Simulation summary

compound & space group & case & measured & method & remark & result \\
\hline
Si7C4Ge3 & Imm2 & N substituting for C (site 1 of 2), 25% N & - & DFT-PBEsol & - & cell length a 3.010 Å; length of lattice vector b 27.90 Å; c-axis length 4.656 Å; ⟨d$_{NN}$⟩ (dopant site, 4-fold coordination) 2.065 Å; relative variation of the volume per atom 1.301 % \\
MnCu2 & P-3m1 & (0001) surface, 6.2 Å film & - & DFT (LDA) & doubtful & electron work function 5.6 eV \\
TaMnSi$_4$ & #12 & (100)-oriented surface, 7.8 Å slab & - & DFT-PBEsol & - & D(E) averaged from about 0.2 eV below to about 0.2 eV above E$_F$ 0.583 states/eV per atom; spin polarisation in the vicinity of the Fermi level 11.51 %; largest on-site spin moment 1.423 μ_B \\
NaBiSSe & #160 & (11$\bar{2}$0)-oriented surface, 6.1 Å slab & - & HSE06@PBE & - & E$_{vac}$ − E$_{VBM}$ 5.0 eV \\
In2SeS & R3m & - & - & DFT (LDA) & - & calculated band gap 0.2 eV \\
ordered Sn$_{0.5}$Si$_{0.5}$O$_2$ & #82 & (100)-oriented surface, 5.3 Å slab & - & PBE+D3(BJ) & - & electron affinity (EA) 5.3 eV \\
NbMoCN & #156 & - & - & DFT-PBEsol & - & D(E) averaged from about 0.4 eV below to about 0.4 eV above E$_F$ 0.325 states/eV per atom \\
TiIn$_3$O$_6$ & #146 & - & - & DFT-PBEsol & - & volume 12 A^3/atom \\
ferroelectric sodium nitrite & - & (010)-oriented surface, 8.1 Å slab & bulk NaNO2 (Imm2): optical gap 3.14 eV (293.15 K, optical absorption edge) & PBE0@PBE & - & calculated smallest valence-to-conduction band gap at the same k-point 4.570 eV \\
PdNiInSb & Pmn21 & (100) surface, 7.3 Å film & - & DFT-PBEsol & - & calculated band gap 0.0 eV \\
HfTi$_2$ & #12 & - & - & DFT-PBEsol & - & D(E) averaged from about 0.2 eV below to about 0.2 eV above E$_F$ 1.606 states/eV per atom \\
Si$_3$CGe$_2$ & #8 & As$_{Ge}$ defect (site 4 of 4), 8.33% As doping & - & DFT (LDA) & - & D(E) averaged from about 0.4 eV below to about 0.4 eV above E$_F$ 0.122 states/eV per atom \\
Ca$_4$Zr$_4$S$_7$O$_5$ & #1 & - & - & SevenNet-l3i5 (machine-learned potential) & - & compression modulus 61 GPa \\
fcc Ca & Fm-3m & (110) surface, 17.4 Å film & Ca (Fm-3m): work function 2.87 eV (photoelectric) & DFT (r2SCAN) & - & electron work function 2.9 eV \\
BaSrZrTiO$_6$ & #47 & - & - & SevenNet-0 (machine-learned potential) & - & isotropic shear modulus μ (Hill approximation) 84.66 GPa; Young's modulus E in the Hill approximation 216.0 GPa; largest normal-mode wavenumber at the simulation cell's Brillouin-zone center 759.5 cm-1 \\
Na$_2$Li$_4$MnCl$_8$ & #139 & - & - & DFT-PBE & - & formation energy per atom -1.7 eV/atom \\
GaSb & - & (110) film, about 11 Å thick, with P for the outermost Sb & - & HSE06@PBE & - & electron affinity (EA) 4.4 eV \\
SiO$_2$ (silica) & #20 & (110)-oriented surface, 13.1 Å slab & bulk SiO2 (amorphous, fused silica): band gap 8.9 eV & DFT (r2SCAN) & - & calculated band gap 2.6 eV \\
ordered Mg$_{0.2}$Zn$_{0.8}$S & #82 & (100)-oriented surface, 12.8 Å slab & - & PBE0@PBE & - & calculated band gap 3.5 eV \\
InGaO$_3$ & #148 & (0001)-oriented surface, 18.8 Å slab & bulk InGaO3 (β-Ga2O3 type, C2/m): band gap 3.3 eV (approximate) & DFT-PBE & - & calculated band gap 1.8 eV \\
LuAlO$_3$ (LuAP) & #8 & neutral V$_{Lu}$ defect (7-fold site), relative to the pure elements, supercell of 30 atoms & - & DFT-PBE & - & formation enthalpy 11.7 eV \\
Zr$_3$WTiC$_5$ & #160 & - & - & rev-vdW-DF2 & doubtful: it includes the strain energy of another functional's geometry & formation energy per atom -0.8 eV/atom \\
Ga2AlSb3 & Imm2 & (010) surface, 13.0 Å film & - & DFT-PBEsol & - & specific surface energy 0.5 J/m^2 \\
ordered Zr$_{0.5}$Ti$_{0.5}$Re$_2$ & #186 & - & - & revTPSS & - & D(E) averaged from about 0.4 eV below to about 0.4 eV above E$_F$ 1.026 states/eV per atom \\
SnGe & P63mc & - & - & DFT (LDA) & doubtful & D(E) averaged from about 0.2 eV below to about 0.2 eV above E$_F$ 0.044 states/eV per atom \\
BAl$_2$P$_2$As & #44 & (100)-oriented surface, 5.5 Å slab & - & PBE0@PBE & - & E$_{vac}$ − E$_{VBM}$ 6.2 eV \\
ordered In$_{0.25}$Ga$_{0.75}$Se & #11 & neutral V$_{Ga}$ defect (site 2 of 3), 32-atom simulation cell & - & PBE+D3(BJ) & - & average outward displacement of the defect's nearest neighbors -0.449 Å; largest displacement magnitude among host-lattice atoms 1.003 Å \\
ordered Ga$_{0.2}$Al$_{0.8}$P & #44 & neutral V$_{Al}$ defect (site 1 of 2), 30-atom simulation cell & - & PBEsol+D3 & doubtful: the moment doesn't fit the electron count, so bands are partly filled on this k-mesh & net μ$_{spin}$ per cell 1.222 μ_B; largest on-site spin moment 0.283 μ_B \\
Ta$_3$NbV$_2$N$_6$ & #150 & - & - & DFT-PBEsol & doubtful & D(E) averaged from about 0.4 eV below to about 0.4 eV above E$_F$ 0.213 states/eV per atom \\
3R-niobium diselenide & - & - & - & LDA (VWN) & - & D(E) averaged from about 0.2 eV below to about 0.2 eV above E$_F$ 0.870 states/eV per atom; Fermi velocity averaged over the Fermi surface 2.630 10⁵ m/s \\
Al$_2$In$_2$BP$_5$ & #8 & - & - & GFN1-xTB (tight binding) & doubtful: the cell and its end members may not have kept one structure & enthalpy of mixing ΔH$_{mix}$ from the Cm end members In$_4$BP$_5$ and Al$_4$BP$_5$ -164.8 meV/atom \\
WMo$_2$S$_4$Se$_2$ & #156 & Br$_{Se}$ defect (next to 3 Mo), site fraction 1/8 & - & DFT-PBEsol & doubtful: it includes the strain energy of another functional's geometry & energy of substitution 1.1 eV \\